{"formula": "CS3Tl2", "sg": "C2/c", "xc": "evGW0 from r2SCAN", "least direct gap by evGW0 [eV]": 2.89}
{"formula": "O5PTa", "sg": "Cmcm", "xc": "evGW0 from r2SCAN", "least direct gap by evGW0 [eV]": 5.87}
{"formula": "ordered Sr0.5Ca0.5S", "sg": "P4/mmm", "xc": "evGW0 from r2SCAN", "least direct gap by evGW0 [eV]": 4.67}
{"formula": "As2O5Ti", "sg": "P21/c", "xc": "evGW0 from r2SCAN", "least direct gap by evGW0 [eV]": 6.61}
{"formula": "Be2GaPN4", "sg": "Pmn21", "xc": "evGW0 from r2SCAN", "least direct gap by evGW0 [eV]": 7.22}
{"formula": "SrGeO3", "sg": "Pm-3m", "xc": "evGW0 from r2SCAN", "least direct gap by evGW0 [eV]": 3.57, "measured": "smallest direct gap 3.5 eV (cubic perovskite)"}
{"formula": "N4SiSnSr2", "sg": "I-4", "xc": "evGW0 from r2SCAN", "least direct gap by evGW0 [eV]": 4.16}
{"formula": "ordered CaSe0.5S0.5", "sg": "P63/mmc", "xc": "evGW0 from r2SCAN", "least direct gap by evGW0 [eV]": 5.24}
{"formula": "AgGaO5ScY", "sg": "P31m", "xc": "evGW0 from r2SCAN", "least direct gap by evGW0 [eV]": 4.35}
{"formula": "AsI2Li4Rb", "sg": "P4/mmm", "xc": "evGW0 from r2SCAN", "least direct gap by evGW0 [eV]": 3.78}
{"formula": "Zn3PCl2F", "sg": "Pm", "xc": "evGW0 from r2SCAN", "least direct gap by evGW0 [eV]": 2.99}
{"formula": "Li2HgSiO4", "sg": "Pmn21", "xc": "evGW0 from r2SCAN", "least direct gap by evGW0 [eV]": 4.65}